Simulation summary

Na$_{3}$Ag$_{3}$Sb$_{2}$ (R-3m), +1% [0001] uniaxial strain by rev-vdW-DF2 => volume 26.3 A^3/atom
Sr$_{4}$ZnIn (P4/mmm), +1.2% [001] uniaxial strain by r2SCAN => volume 39.3 A^3/atom
GaAlTe3 (R3c) by PBEsol => volume 26.9 A^3/atom
Ca$_{3}$VO$_{4}$ (Cmmm) by HSE06 (remark: not the ground state) => volume 12.7 A^3/atom
Mg$_{6}$Al$_{2}$N (Fm-3m) by WC => volume 18.1 A^3/atom
ZnMoO$_{4}$ (zinc molybdenum oxide) (I4$_{1}$/a) by B1WC => volume 10.9 A^3/atom [experiment: ZnMoO4 (P-1): volume = 14.27 Å³/atom (diffraction)]
GaAl3InBAs6 (Cm) by HSE06 => volume 22.1 A^3/atom
GaB$_{2}$NP$_{2}$ (P3m1) by PBEsol => volume 11.7 A^3/atom
ZnGeP$_{2}$ (zinc germanium diphosphide) (C222) by LDA => volume 19.2 A^3/atom [experiment: ZnGeP2 (I-42d): volume = 20.05 Å³/atom (diffraction)]
TaMoIrPt (Pmmm) by optB88-vdW => volume 15.7 A^3/atom
Ti$_{3}$GaN (P4/mbm) by PBEsol => volume 13.4 A^3/atom
Hg$_{2}$Mg$_{2}$Se$_{3}$Te (P-4m2), biaxially strained by +0.8% in the (100) plane by LDA => volume 28.0 A^3/atom
Ir7Ga (Fm-3m) by HSE12 => volume 13.9 A^3/atom
TiTa$_{2}$C$_{3}$ (Immm) by HSE06 => volume 10.7 A^3/atom
La$_{3}$In$_{2}$ (Immm), biaxially strained by -1.2% in the (010) plane by BLYP (remark: doubtful: it relaxed to a cell whose proportions differ from the given one's by over 8%) => volume 34.9 A^3/atom
V$_{4}$MoAl (P4/mmm) by HSE06 => volume 13.7 A^3/atom